- ordered Ta0.5Nb0.5P (Imm2), -1.2% (010) biaxial strain: PBE (remark: without LO-TO splitting) ω_max(Γ) 398 cm-1
- ordered In0.5Al0.5Sb (P-4m2), -2.25% (001) biaxial strain: RPBE+D3 (remark: without LO-TO splitting) ω_max(Γ) 318 cm-1
- Ga2S3 (R-3c): PET-OMat-S (machine-learned potential) (remark: without LO-TO splitting) ω_max(Γ) 342 cm-1; vs expt.: Ga2S3 (Cc): highest zone-centre phonon 407 cm⁻¹ (powder, Raman scattering)
- HgCd3S2Te2 (P3m1): PET-OMat-S (machine-learned potential) (remark: without LO-TO splitting) ω_max(Γ) 256 cm-1
- CdTe, -3% strain applied along the [111] axis: PBE (remark: without LO-TO splitting) ω_max(Γ) 135 cm-1; vs expt.: unstrained CdTe (F-43m): highest zone-centre phonon 141 cm⁻¹ (Raman scattering)
- Sr3PbTi2O9 (P4/mmm): SevenNet-l3i5 (machine-learned potential) (remark: without LO-TO splitting) ω_max(Γ) 727 cm-1
- MoSi2-type Hf2Cu (I4/mmm), -0.8% biaxial strain in the (001) plane: SevenNet-l3i5 (machine-learned potential) (remark: without LO-TO splitting) ω_max(Γ) 156 cm-1
- LiAlHf2O6 (Pmm2): MACE-MPA-0 (machine-learned potential) (remark: without LO-TO splitting) ω_max(Γ) 824 cm-1